Computed values

According to PBE+D3, AlAsGaP (Pmc2₁) (under 1.5 GPa) has a V/N of 21.6 Å³/atom.

At the PET-OMAD-S (machine-learned potential) level, Ti2SiGe (P2/m) (+1.5% biaxial strain in the (001) plane) shows a V/N of 15.1 Å³/atom.

According to CHGNet 0.3.0 (machine-learned potential), ordered Ga₁.₅Al₀.₅O₃ (Cm) (uniaxial [001] strain of +3%) has a V/N of 10.8 Å³/atom.

At the PET-OMAD-S (machine-learned potential) level, spinel ZnIn2O4 (Fd-3m) (-2% uniaxial strain along [110]) shows a V/N of 12.6 Å³/atom.

At the SevenNet-l3i5 (machine-learned potential) level, PbZrO3 (I4/m) shows a V/N of 18.4 Å³/atom. When PbZrO3 (Pbam) is measured, the volume is 14.25 Å³/atom (300 K, diffraction).

According to DFT (PBE), ordered In₀.₅Ga₁.₅O₃ (Cm) has a V/N of 11.9 Å³/atom.

At the PET-OMat-S (machine-learned potential) level, Cu₅NiSn₂ (Amm2) (biaxially strained by -2% in the (010) plane) shows a V/N of 13.9 Å³/atom.

At the DFT (PBEsol) level, OW (Pm-3m) shows a V/N of 11.5 Å³/atom.

At the DFT (PBE) level, BSi₂Ti₆ (P-62m) shows a V/N of 14.7 Å³/atom. As measured, BSi2Ti6 (P-62m) has a volume of 14.86 Å³/atom (diffraction).

At the MACE-MPA-0 (machine-learned potential) level, O₉PbSr₃Ti₂ (P4/mmm) shows a V/N of 13.4 Å³/atom.

At the DFT-LDA level, AlAs₃Ga₂ (P3m1) shows a V/N of 22.3 Å³/atom.

According to PET-OMAD-S (machine-learned potential), CuO (P42/mmc) (+0.75% uniaxial strain along [001]) has a V/N of 10.7 Å³/atom. Experimentally, unstrained CuO (C2/c) has a volume of 10.13 Å³/atom (diffraction).